With vdW-DF-cx, we obtain for the (101) surface of Ag2Cu3 [I4/mmm] (8.2 Å film) a workfunction of 4.29 eV.
Calculations on an As substitutional on Se (As_Se) in stannite copper zinc germanium selenide [I-42m] (sublattice concentration 1/16) with r2SCAN yield a substitution energy E_sub of 0.90 eV.
With PBEsol, we obtain for FeCuO3 [R-3] (remark: not the ground state) an E_form of -1.02 eV atom⁻¹.
With r2SCAN, we obtain for a neutral Sr vacancy (next to 6 Au, 3 Ga and 3 Mg) in Sr3Mg2Au4Ga2 [P-3m1] (44-atom cell) a density of states within about 0.4 eV of the Fermi energy of 0.473 states/eV per atom.
With PBEsol, we obtain for TaNbMoAl9 [Cm] a density of states within about 0.4 eV of the Fermi energy of 0.272 states/eV per atom, a spin polarisation near the Fermi level of 10.20 % and a largest on-site spin moment of 0.330 Bohr magnetons.
With EAM (force field), we obtain for the (101) surface of W2Co [I4/mcm] (3.7 Å film) an E_surf of 2.65 J/m^2.
With LDA, we obtain for a S substitutional on P (S_P) (site 2 of 3) in In5GaP6 [P1] (sublattice concentration 1/18) (remark: doubtful: it includes the strain energy of another functional's geometry) a substitution energy E_sub of 0.04 eV.
With MS-B86bl, we obtain for Cd substituting for Sb in Ti2PSb [P63/mmc] (12.5% Cd) a density of states within about 0.4 eV of the Fermi energy of 0.539 states/eV per atom.
With PBEsol, we obtain for the (1 0 0) surface of Fe2Co5Si [Pbam] (4.8 Å thick film) an E_surf of 2.83 J/m^2.
With WC, we obtain for the (10-11) surface of nickel stannate [R-3] (8.6 Å thick film) an E_surf of 1.53 J/m^2.
Calculations on Sn substituting for Bi in a sheet of SiBiTe3 (25% Sn) with PBEsol yield a calculated largest gap near E_F of 0.874 eV and a calculated E_LUMO − E_HOMO of 0.000 eV.
With r2SCAN, we obtain for an O substitutional on N (O_N) in Ti4InBiN2 [P-6m2] (sublattice concentration 1/8) a substitution energy E_sub of -1.06 eV.
Calculations on BaCa4Te5 [C2/m] with HSE06 yield a calculated band gap of 2.26 eV.
Calculations on Ru4RhPt3 [P4mm] with PET-OMAD-S (machine-learned potential) (remark: without LO-TO splitting) yield an ω_max(Γ) of 246 cm^-1.
With vdW-DF, we obtain for NbW3Se5Te3 [P3m1] a density of states within about 0.4 eV of the Fermi energy of 0.260 states/eV per atom.
In the lab, bulk ZrSi (B27, Pnma) shows a band gap of 0 eV (metallic, no gap). Calculations on the (1 1 0) surface of FeB-type zirconium monosilicide (8.3 Å thick film) with r2SCAN yield a calculated band gap of 0.00 eV.
Calculations on a Ge substitutional on Si (Ge_Si) in wurtzite-stannite MgCu2SiS4 (sublattice concentration 1/4) with PET-OMAD-S (machine-learned potential) yield a substitution energy E_sub of 0.91 eV.
As measured, Mg2SiO4 (Pnma) has an optical gap of 8.4 eV (optical absorption and reflectivity). Calculations on magnesium orthosilicate [P-3m1] with HSE06 yield a calculated largest gap near E_F of 6.668 eV and a calculated E_LUMO − E_HOMO of 6.668 eV.
Calculations on the (1 0 0) surface of BaCaPt [P4/nmm] (4.7 Å thick film) with PBEsol (remark: doubtful) yield a density of states within about 0.2 eV of the Fermi energy of 0.651 states/eV per atom.
Calculations on W2IrRh5 [Amm2] with PBEsol yield a B_0 of 332 GPa.
Calculations on Mn2FeCo [Pmm2] with GAM yield a density of states within about 0.4 eV of the Fermi energy of 1.311 states/eV per atom.
With HSE06, we obtain for V2SiO5 [I4_1/amd] a calculated largest gap near E_F of 2.282 eV, a calculated E_LUMO − E_HOMO of 2.282 eV and a largest on-site spin moment of 1.676 Bohr magnetons.
With HSE06, we obtain for NaTcCl6 [R-3m] (remark: doubtful) a calculated band gap of 1.56 eV.
Calculations on Ba4RhAs [P-1] with PBEsol (remark: doubtful) yield a length of lattice vector c of 8.055 Å.